PBE run on Si2N2O (Cmc21), (010) surface, 8.3 Å film finished: CBM depth below vacuum = 3.56 eV
MACE-MPA-0 (machine-learned potential) run on MnFeTe₂ (P3̄m1, no. 164) finished: incompressibility = 45 GPa
SevenNet-l3i5 (machine-learned potential) run on ordered CdSe₀.₅Te₀.₅ (R3m, no. 160), neutral vacant Cd site (next to 1 Se and 3 Te), 28-atom cell, from the pure elements finished: E_f = 1.69 eV
r2SCAN+rVV10 run on ThBiSe (P4/nmm), (101) surface, 11.6 Å film (remark: doubtful) finished: density of states within about 0.2 eV of the Fermi energy = 0.326 states/eV per atom
PBE+D3(BJ) run on Sb₄SeS₃I₄ (Pm, no. 6) finished: mh* (harmonic average over directions) = 1.048 m₀, energy of mixing ΔE_mix (reference states: SbSeI and SbSI, both in space group Pnma) = 1.873 meV atom⁻¹
PBEsol run on HfNF (F-43m), (110) surface, 9.1 Å film finished: γ_surf = 1.16 J/m^2
r²SCAN run on MgPbSeTe (R3m, no. 160) (remark: doubtful) finished: average electron effective mass = 0.24 m₀
PBE run on Rb₂Sn₂O₃ (R3̄m, no. 166) finished: lattice parameter along the a axis = 6.238 Å, unit-cell edge length c = 15.34 Å, density ρ = 4.398 g/cm3, average nearest-neighbor distance ⟨dNN⟩ = 2.380 Å, mean interatomic distance between rubidium and its 6 nearest neighbouring atoms = 3.123 Å [lab value: a = 6.086, c = 15.101 Å (diffraction)]
SCAN run on ordered TiGe₀.₂₅Si₁.₇₅ (C2, no. 5) finished: density of states within about 0.4 eV of the Fermi energy = 0.338 states/eV per atom
CHGNet 0.3.0 (machine-learned potential) run on RuWO5 (Amm2), (010) surface, 7.8 Å film finished: γ_surf = 0.43 J/m^2
PBEsol run on Cd₂Hg₂SeTe₃ (112̄0) surface (P3m1, no. 156), 4.5 Å film finished: γ_surf = 0.16 J/m^2
HSE06@PBE run on ordered Na₀.₅K₀.₅Cl (112̄0) surface (R3̄m, no. 166), 8.5 Å film finished: ionization potential (IP) = 7.11 eV